Simulation summary

formula, symmetry, case, measured, method, result
rhombohedral B4PAsSb2, R3m, -, -, r²SCAN, lattice parameter a 3.512 angstrom; unit-cell parameter c 34.50 angstrom; density 5.307 g/cm^3; mean nearest-neighbor separation 2.078 angstrom
ScCuGe, P-62m, -, a = 6.518 Å (Guinier powder X-ray diffraction), r²SCAN, lattice parameter a 6.499 angstrom; unit-cell parameter c 3.961 angstrom; density 6.228 g/cm^3; mean nearest-neighbor separation 2.600 angstrom
monoclinic Ca2HfZrSbP3, Pm, (001) in-plane biaxial strain of -1%, -, r²SCAN, lattice parameter a 6.762 angstrom; length of lattice vector b 3.878 angstrom; unit-cell parameter c 7.229 angstrom; density 5.205 g/cm^3; mean nearest-neighbor separation 2.722 angstrom; shortest Hf–neighbor distance in the first coordination shell 2.605 angstrom
L21 MnIr2Ga, -, -, "a = 6.05 Å (L21, 298 K)", PBEsol, lattice parameter a 6.008 angstrom; density 15.59 g/cm^3; mean nearest-neighbor separation 2.602 angstrom
Si, C2/m, +2% uniaxial strain along [100], "unstrained Si (diamond type, Fd-3m): density 2.33 g/cm³", r²SCAN, lattice parameter a 14.11 angstrom; length of lattice vector b 3.836 angstrom; unit-cell parameter c 6.301 angstrom; density 2.205 g/cm^3; mean nearest-neighbor separation 2.341 angstrom; shortest Si–neighbor distance in the first coordination shell 2.312 angstrom
orthorhombic TiNiGe, Pnma, -1% uniaxial deformation along [010], "TiNiGe (Pnma): a = 6.244, b = 3.747, c = 7.147 Å (powder, experimental cell quoted from ICSD 53862, on the paper's own axes); unstrained TiNiGe (NiTiSi type, Pnma): density 7.11 g/cm³ (293 K, X-ray density, X-ray diffraction)", r²SCAN, lattice parameter a 6.249 angstrom; length of lattice vector b 3.687 angstrom; unit-cell parameter c 7.115 angstrom; density 7.261 g/cm^3; mean nearest-neighbor separation 2.430 angstrom; shortest Ge–neighbor distance in the first coordination shell 2.347 angstrom
orthorhombic Ti3Sn, -, -, "a = 5.87, b = 10.37, c = 4.76 Å (93 K, powder X-ray diffraction, on the paper's own axes); Ti3Sn (P63/mmc): density 6 g/cm³", r²SCAN, lattice parameter a 5.733 angstrom; length of lattice vector b 10.49 angstrom; unit-cell parameter c 4.735 angstrom; density 6.117 g/cm^3; mean nearest-neighbor separation 2.818 angstrom
CaO, -, -, "a = 4.81 Å (powder, X-ray diffraction), density 3.32 g/cm³ (lime, cubic)", r²SCAN, lattice parameter a 4.809 angstrom; density 3.349 g/cm^3; mean nearest-neighbor separation 2.405 angstrom; shortest Ca–neighbor distance in the first coordination shell 2.405 angstrom; longest Ca–X distance (X = first-shell neighbor) 2.405 angstrom
monoclinic Pb2HgS3, C2/m, -, -, HSE06, lattice parameter a 12.49 angstrom; length of lattice vector b 6.052 angstrom; unit-cell parameter c 4.247 angstrom; density 7.569 g/cm^3; mean nearest-neighbor separation 2.578 angstrom; β (conventional cell) 103.6 deg
hexagonal Mn5Co, P-62m, -, -, r²SCAN, lattice parameter a 4.263 angstrom; unit-cell parameter c 3.920 angstrom; density 8.979 g/cm^3; mean nearest-neighbor separation 2.419 angstrom
hexagonal ScTe, P63/mmc, -, "a = 4.097, c = 13.602 Å (293 K, diffraction); ScTe (hexagonal, P63/mmc): density 5.65 g/cm³ (298 K)", r²SCAN, lattice parameter a 4.131 angstrom; unit-cell parameter c 13.75 angstrom; density 5.640 g/cm^3; mean nearest-neighbor separation 2.919 angstrom; shortest Sc–neighbor distance in the first coordination shell 2.898 angstrom; longest Sc–X distance (X = first-shell neighbor) 2.983 angstrom
2H-ZnS, -, -, "a = 3.814, c = 6.257 Å (wurtzite), density 4.09 g/cm³ (wurtzite 2H, X-ray density)", r²SCAN, lattice parameter a 3.802 angstrom; unit-cell parameter c 6.248 angstrom; density 4.138 g/cm^3; mean nearest-neighbor separation 2.333 angstrom; average distance between S and its 4 nearest neighbours 2.333 angstrom